Within r²SCAN+D3(BJ), In<sub>6</sub>Te<sub>2</sub>Se<sub>3</sub>S in Cm is found to have a length of lattice vector a of 20.79 Å, a cell parameter along the b axis of 4.096 Å, a length of lattice vector c of 10.04 Å, a density of 5.309 g cm⁻³, a mean nearest-neighbour distance of 2.652 Å and an angle between the a and c axes of the conventional cell of 117.5 degrees.
As measured, GaSb (F-43m) has a = 6.1 Å (zincblende, 298 K) and a density of 5.61 g/cm³ (cubic). zincblende gallium(III) antimonide in F-43m was studied in PBE, where its length of lattice vector a equals 6.215 Å, its density equals 5.298 g cm⁻³ and its mean nearest-neighbour distance equals 2.691 Å.
Within PBEsol, NiCoMo in P3m1 is found to have a length of lattice vector a of 2.605 Å, a length of lattice vector c of 6.200 Å, a density of 9.734 g cm⁻³ and a mean nearest-neighbour distance of 2.505 Å.
Experimentally, Sr2ZnWO6 (P21/c) has a = 5.632 Å (powder XRD, on the paper's own axes). Within PBEsol, Sr2ZnWO6 in P21/c (+1.5% uniaxial strain along [010]) is found to have a length of lattice vector a of 5.596 Å, a cell parameter along the b axis of 5.691 Å, a length of lattice vector c of 9.648 Å, a density of 6.902 g cm⁻³, a mean nearest-neighbour distance of 2.058 Å and a minimum distance from W to its nearest neighbors of 1.924 Å.